DFT results

formula, symmetry, case, theory, atomic volume [Å³ per atom], experimental value
MnPt, "P4/mmm, tetragonal", -, DFT (r2SCAN), 14.8, volume 13.79 Å³/atom (diffraction)
Ba3In2O6, "I4/mmm, tetragonal", +1% uniaxial strain along [110], DFT (r2SCAN), 17.5, unstrained Ba3In2O6 (I4/mmm): volume 17.29 Å³/atom (diffraction)
CdGeBr6, R-3, -, optB88-vdW, 28.2, -
NbVRu2, P4/mmm, -, hybrid DFT (HSE06), 14.4, -
Al5AsSb4, R3m, -, DFT (PBEsol), 27.9, -
KIrS2, "P6_3/mmc, hexagonal", -, PET-OMAD-S (machine-learned potential), 19.4, -
δ-Ni2Al3, "P-3m1, trigonal", -, PET-OMat-S (machine-learned potential), 13.8, -
Zn3S2Se, "R3m, rhombohedral", -, MACE-MPA-0 (machine-learned potential), 21.4, -
Ti2N2O, I4/mmm, -, DFT (PBEsol), 13.9, -
VSb2, "I4/mcm, tetragonal", -, PET-OMat-S (machine-learned potential), 20.4, "volume 20.18 Å³/atom (293 K, diffraction)"
Pb6Se3S2, "C2/m, monoclinic", -, DFT (PBEsol), 28.3, -
Cs2TeBr3Cl3, Cm, -, r2SCAN+rVV10, 33.4, -
SrSnN2, "I-42d, tetragonal", -, PBEsol+D3(BJ)-ATM, 16.2, -
CdSiN2, "I-42d, tetragonal", -, PBEsol+D3(BJ), 11.5, -
ordered Ga0.4Al0.6Sb, "Cm, monoclinic", -, optPBE-vdW, 30.5, -
Ba2ScSbO6, Fm-3m, +0.75% biaxial strain in the (001) plane, DFT (r2SCAN), 14.0, -
Rb2PtP2, "Cmcm, orthorhombic", -, DFT (r2SCAN), 29.1, -
K2CoF2Br2, "C2/m, monoclinic", -1% biaxial strain in the (001) plane, r2SCAN+rVV10, 21.6, -
Ba3B2Ti3O12, "P-62m, hexagonal", +1.6% biaxial strain in the (0001) plane, DFT (PBEsol), 12.9, unstrained Ba3B2Ti3O12 (P-62m): volume 13.03 Å³/atom (diffraction)
Hf2RuN, "Immm, orthorhombic", -, hybrid DFT (HSE06), 15.7, -
Ti3Ni2Ga, P4/mmm, -, DFT (PBEsol), 13.8, -
Y2FeNi, "P4/mmm, tetragonal", -, DFT (r2SCAN), 20.0, -
Nb6GePt, Pm-3, -, DFT (PBEsol), 16.8, -
Cd5ZnSSe5, "R3, rhombohedral", +0.5% biaxial strain in the (0001) plane, DFT (r2SCAN), 27.3, -
Ni2GeO4, "Fd-3m, cubic", at 4 GPa, r2SCAN+rVV10, 9.7, -
TaIr2, "P2/m, monoclinic", -, HSEsol, 14.8, -
CaThI6, "C2/m, monoclinic", -, PET-MAD-S 1.6+D3(BJ) (machine-learned potential), 44.8, -
Sn3As2SeS5, "P1, triclinic", -, DFT (PBEsol), 25.0, -
ordered InSe0.5S0.5, "R3m, rhombohedral", -, PET-OMAD-S (machine-learned potential), 24.2, -
Ca2ZnAs2, Cmc21, -, DFT (PBEsol), 23.0, -
W3Al2, P4/mbm, -, PET-MAD-S 1.6 (machine-learned potential), 15.1, -
AuCuIn2O4, "P-6m2, hexagonal", at 4 GPa, PET-OMat-S (machine-learned potential), 14.3, -